At the r2SCAN+U level, NiMnCr2O6 (space group R3) shows a volume of 9.6 Å³ per atom.
At the HSE06 level, Li4H(NH2)3 (space group Pmm2) shows a magnetic moment of 0.00 μB per atom.
At the r²SCAN level, TlRh5S8 (space group C2/m) shows a computed band gap of 0.49 eV.
At the r²SCAN level, KGa3 (space group I-4m2) shows a density of 4.33 g/cm³, an energy above competing phases of -29 meV/atom and a cohesive energy of 2.57 eV/atom.
According to an independent-particle absorption spectrum (r2SCAN+rVV10, shifted to G0W0's gap), NaGeCl3 (space group R-3) (gap: G0W0, wavelength: 589, thickness: 500) has a computed height of the onset of absorption above the band gap of 0.03 eV, a refractive index at 589 nm of 1.79 and a birefringence at 589 nm of 0.039.
According to PBE, NiRh (space group I41/amd) has a magnetic moment of 0.80 μB per atom.
At the PBE level, Li2B2Se5 (space group Cmcm) shows a shear modulus of 5.9 GPa and a Young's modulus of 16 GPa.
According to PBE, vanadium dioxide(B) has a largest atomic moment of 0.90 μB, a magnetisation of 0.34 T, a size of the spin polarisation at Fermi level of 100 % and a lead of parallel spins over the best other order of 11 meV per magnetic atom.
According to r²SCAN, NaBaCd4 (space group P63mc) has a density of 6.16 g/cm³, a cohesive energy of 1.49 eV/atom and a states at Fermi level of 0.44 per eV per atom.
According to r²SCAN, Ta2WC3 (space group P63/mmc) has a magnetic moment of 0.00 μB per atom.
According to HSE06, KYP2O6 (space group P-31c) has a computed least direct gap of 6.51 eV.
At the r2SCAN+rVV10 level, Tl2Hf5Se8Br6 (space group P-3) shows a formation energy of -1.45 eV per atom.
According to PBE, BP3N6 (space group P-1) has a magnetic moment of 0.00 μB per atom.
At the r²SCAN level, CuMnSeI (space group Cc) shows a volume of 26.5 Å³ per atom.
At the r2SCAN+U level, ilmenite-type manganese metagermanate (space group R-3) shows a computed least direct gap of 2.68 eV.
Experimentally, GeS (Pnma) has a smallest direct gap of 1.7 eV (single crystal, 20 K, photoreflectance). According to HSE06, alpha-germanium monosulfide has a computed least direct gap of 1.71 eV.
Experiment gives BiPO4 (P21/m) a volume of 13.44 Å³/atom (diffraction). According to r²SCAN, bismuth phosphate (space group I-42m) has a volume of 12.8 Å³ per atom.
According to r²SCAN, Cs2Ni3S4 (space group Fmmm) has a volume of 24.5 Å³ per atom.
According to r2SCAN+U+rVV10 fit to orders, mean field, vanadyl hydroxide (space group C2/c) has a mean-field Curie temperature by the fit to orders of 13 K.
When GdCrO3 (perovskite, Pnma) is measured, the density is 7.662 g/cm³ (from unit-cell volume). At the r2SCAN+U level, GdCrO3 (space group Imma) shows a density of 7.65 g/cm³.
At the HSE06 level, Ra2ThO4 (space group Pbam) shows a volume of 20.3 Å³ per atom.
At the LDA level, YPt2Pb (space group P63/mmc) (compare: mixture) shows a volume in LDA of 20.07 Å³ per atom and a formation energy in LDA of -0.793 eV per atom.
At the HSE06 level, CsICl2 (space group P4/mmm) shows a computed band gap of 2.63 eV.
At the r²SCAN level, lithium magnesium borate (space group P-1) shows a formation energy of -2.71 eV per atom.